InGaZnO4 in R3m, at 2.5 GPa by DFT (r2SCAN) => lattice constant a 3.296 Å, lattice constant c 25.64 Å, density 6.482 g/cm³, mean distance to the nearest neighbour 1.972 Å, shortest distance from O to its first shell of neighbours 1.903 Å, longest distance from O to its first shell of neighbours 2.183 Å [lab value: InGaZnO4 (R-3m): density 6.1 g/cm³ (single crystal, epitaxial film, X-ray reflectivity)]
rhombohedral ordered Mg₀.₂₅Cd₀.₇₅Te in R3m by DFT (r2SCAN) => lattice constant a 4.624 Å, lattice constant c 45.21 Å, density 5.188 g/cm³, mean distance to the nearest neighbour 2.824 Å
ilmenite-type ZnSiO₃, at 10 GPa by DFT (r2SCAN) => lattice constant a 4.695 Å, lattice constant c 13.50 Å, density 5.468 g/cm³, mean distance to the nearest neighbour 1.791 Å, shortest distance from Si to its first shell of neighbours 1.751 Å, longest distance from Si to its first shell of neighbours 1.799 Å [lab value: ZnSiO3 (ilmenite, R-3) at ambient pressure: a = 4.746, c = 13.757 Å, density 5.253 g/cm³ (X-ray density, powder X-ray diffraction)]
Au3Ag2In in P-6m2 by DFT-PBEsol => lattice constant a 2.962 Å, lattice constant c 13.99 Å, density 14.39 g/cm³, mean distance to the nearest neighbour 2.872 Å
orthorhombic Ta₂O₅ in Pmmn, -3% biaxial strain in the (001) plane by DFT (r2SCAN) => lattice constant a 3.721 Å, lattice constant b 12.61 Å, lattice constant c 3.966 Å, density 7.883 g/cm³, mean distance to the nearest neighbour 1.851 Å, strain normal to the (001) plane 2.343 % [lab value: unstrained Ta2O5 (α (tetragonal)): density 8.37 g/cm³ (296 K)]
tetragonal LaPbO₂Br in I4mm, -1% biaxial strain in the (001) plane by DFT (r2SCAN) => lattice constant a 4.061 Å, lattice constant c 13.46 Å, density 6.855 g/cm³, mean distance to the nearest neighbour 2.553 Å, shortest distance from Pb to its first shell of neighbours 2.366 Å, longest distance from Pb to its first shell of neighbours 2.366 Å
orthorhombic GaAl₃N₃P in Amm2, at 6 GPa by DFT (r2SCAN) => lattice constant a 3.257 Å, lattice constant b 6.628 Å, lattice constant c 9.109 Å, density 3.778 g/cm³, mean distance to the nearest neighbour 1.961 Å, shortest distance from Al to its first shell of neighbours 1.914 Å
tetragonal LaVO₄ in I4₁/amd by DFT-PBEsol => lattice constant a 7.428 Å, lattice constant c 6.493 Å, density 4.706 g/cm³, mean distance to the nearest neighbour 1.837 Å, shortest distance from V to its first shell of neighbours 1.714 Å, longest distance from V to its first shell of neighbours 1.714 Å [lab value: a = 7.458, c = 6.542 Å (X-ray diffraction)]
rhombohedral InAlS₃ in R3m by r2SCAN+D3(BJ) => lattice constant a 3.743 Å, lattice constant c 26.91 Å, density 3.631 g/cm³, mean distance to the nearest neighbour 2.347 Å, shortest distance from In to its first shell of neighbours 2.517 Å, longest distance from In to its first shell of neighbours 2.704 Å
orthorhombic ordered Sc₀.₂₅Al₀.₇₅N in Amm2, at 2 GPa by DFT (r2SCAN) => lattice constant a 3.162 Å, lattice constant b 6.368 Å, lattice constant c 8.981 Å, density 3.341 g/cm³, mean distance to the nearest neighbour 1.909 Å, shortest distance from N to its first shell of neighbours 1.865 Å
rhombohedral ordered Ge₂.₅Si₀.₅C in R3m by DFT (r2SCAN) => lattice constant a 3.605 Å, lattice constant c 35.82 Å, density 5.131 g/cm³, mean distance to the nearest neighbour 2.124 Å
Zr2Ge in P4/nmm by DFT (r2SCAN) => lattice constant a 3.957 Å, lattice constant c 7.728 Å, density 7.002 g/cm³, mean distance to the nearest neighbour 2.804 Å, mean distance from Ge to its 9 nearest neighbours 2.881 Å
tetragonal Y₂O₂Te in I4/mmm by hybrid DFT (HSE06) => lattice constant a 3.912 Å, lattice constant c 12.44 Å, density 5.885 g/cm³, mean distance to the nearest neighbour 2.472 Å, shortest distance from O to its first shell of neighbours 2.231 Å, longest distance from O to its first shell of neighbours 2.231 Å
monoclinic CsBeBrCl₂ in Cc by DFT (r2SCAN) => lattice constant a 7.424 Å, lattice constant b 14.16 Å, lattice constant c 5.974 Å, density 3.096 g/cm³, mean distance to the nearest neighbour 2.346 Å, β of the conventional cell 90.12 °
hexagonal La₂PtPdP₂ in P6̄m2 by DFT (r2SCAN) => lattice constant a 4.248 Å, lattice constant c 8.128 Å, density 8.382 g/cm³, mean distance to the nearest neighbour 2.696 Å, shortest distance from Pt to its first shell of neighbours 2.453 Å, longest distance from Pt to its first shell of neighbours 2.453 Å
Y2CuLiC in P4/mmm by DFT (r2SCAN) => lattice constant a 4.980 Å, lattice constant c 3.857 Å, density 4.519 g/cm³, mean distance to the nearest neighbour 2.397 Å, mean distance from Li to its 22 nearest neighbours 3.596 Å
rhombohedral YCoF₆ in R3̄ by DFT (r2SCAN) (remark: doubtful: two programs disagree under PBEsol) => lattice constant a 5.369 Å
hcp Al in P6₃/mmc, -1.6% uniaxial strain along [0001] by DFT (r2SCAN) => lattice constant a 2.835 Å, lattice constant c 4.565 Å, density 2.820 g/cm³, mean distance to the nearest neighbour 2.809 Å, shortest distance from Al to its first shell of neighbours 2.809 Å, longest distance from Al to its first shell of neighbours 2.835 Å [lab value: unstrained Al (phase not stated): density 2.7 g/cm³ (293 K, cubic)]
Ni3C in R-3c, -1% uniaxial strain along [11-20] by DFT (r2SCAN) => lattice constant a 4.556 Å, lattice constant c 12.86 Å, density 8.168 g/cm³, mean distance to the nearest neighbour 1.863 Å, shortest distance from Ni to its first shell of neighbours 1.862 Å, longest distance from Ni to its first shell of neighbours 1.868 Å [lab value: unstrained Ni3C (R-3c): a = 4.553, c = 12.92 Å; unstrained Ni3C (trigonal, R-3c): density 7.957 g/cm³]
cubic ZrAuIn in F4̄3m by DFT (r2SCAN) => lattice constant a 6.470 Å, density 9.883 g/cm³, mean distance to the nearest neighbour 2.802 Å, shortest distance from Au to another atom 2.802 Å
rhombohedral Ca₂Rh₃Mg in R3̄m by DFT (r2SCAN) => lattice constant a 5.524 Å, lattice constant c 12.61 Å, density 6.178 g/cm³, mean distance to the nearest neighbour 2.787 Å, mean distance from Ca to its 16 nearest neighbours 3.201 Å
orthorhombic MoCo₂ in Cmcm by DFT (r2SCAN) => lattice constant a 2.598 Å, lattice constant b 13.25 Å, lattice constant c 4.099 Å, density 10.06 g/cm³, mean distance to the nearest neighbour 2.523 Å, shortest distance from Mo to its first shell of neighbours 2.519 Å
MgZnTe2 in I-42d, -0.5% biaxial strain in the (110) plane by hybrid DFT (HSE06) => lattice constant a 6.321 Å, lattice constant c 12.48 Å, density 4.594 g/cm³, mean distance to the nearest neighbour 2.694 Å, shortest distance from Zn to its first shell of neighbours 2.663 Å, longest distance from Zn to its first shell of neighbours 2.668 Å
rhombohedral B₂PSb in R3m, at 4 GPa by DFT (r2SCAN) => lattice constant a 3.434 Å, lattice constant c 16.92 Å, density 5.026 g/cm³, mean distance to the nearest neighbour 2.014 Å, shortest distance from B to its first shell of neighbours 1.912 Å, longest distance from B to its first shell of neighbours 2.270 Å
CaFAt in P4/nmm by HSE06+D3 => lattice constant a 4.044 Å, lattice constant c 9.577 Å, density 5.704 g/cm³, mean distance to the nearest neighbour 2.706 Å, mean distance from F to its 4 nearest neighbours 2.376 Å
monoclinic Zn₂Y₂Cu₂As₃P in Cm by DFT (r2SCAN) => lattice constant a 15.06 Å, lattice constant b 4.061 Å, lattice constant c 7.032 Å, density 6.036 g/cm³, mean distance to the nearest neighbour 2.527 Å, β of the conventional cell 117.8 °
Mg2Pd3Sb in P-3m1, +1.2% biaxial strain in the (0001) plane by DFT (r2SCAN) => lattice constant a 4.601 Å, lattice constant c 5.509 Å, density 8.050 g/cm³, mean distance to the nearest neighbour 2.732 Å, shortest distance from Mg to its first shell of neighbours 2.720 Å, longest distance from Mg to its first shell of neighbours 3.249 Å
LaAu2ZnSn in F222 by DFT-PBEsol (remark: doubtful) => lattice constant a 6.022 Å, lattice constant b 6.026 Å
tetragonal ordered InP₀.₄Sb₀.₆ in I4̄m2 by DFT (r2SCAN) => lattice constant a 4.451 Å, lattice constant c 31.49 Å, density 5.331 g/cm³, mean distance to the nearest neighbour 2.693 Å
BeSe in P-3m1 by HSE06+D3 => lattice constant a 3.619 Å, lattice constant c 6.485 Å, density 3.973 g/cm³, mean distance to the nearest neighbour 2.214 Å [lab value: BeSe (sphalerite, F-43m): density 4.315 g/cm³]
GaN by hybrid DFT (HSE06) => lattice constant a 3.185 Å, lattice constant c 5.178 Å, density 6.114 g/cm³, mean distance to the nearest neighbour 1.945 Å, shortest distance from N to its first shell of neighbours 1.945 Å, longest distance from N to its first shell of neighbours 1.953 Å [lab value: a = 3.189, c = 5.185 Å (hexagonal), density 6.15 g/cm³ (298 K)]
rhombohedral InGa₃P₃Sb in R3m, +0.5% biaxial strain in the (0001) plane by DFT (r2SCAN) => lattice constant a 4.076 Å, lattice constant c 39.81 Å, density 4.685 g/cm³, mean distance to the nearest neighbour 2.428 Å, shortest distance from Sb to its first shell of neighbours 2.562 Å, longest distance from Sb to its first shell of neighbours 2.644 Å